| Formula | Symmetry | expt. | Functional | Average volume per atom [A^3/atom] |
|---|---|---|---|---|
| AgHf2N3 | R-3m, rhombohedral | - | PET-OMAD-S (machine-learned potential) | 13 |
| AlB2-type LuB2 | - | volume = 11.26 Å³/atom (diffraction) | PBEsol | 11 |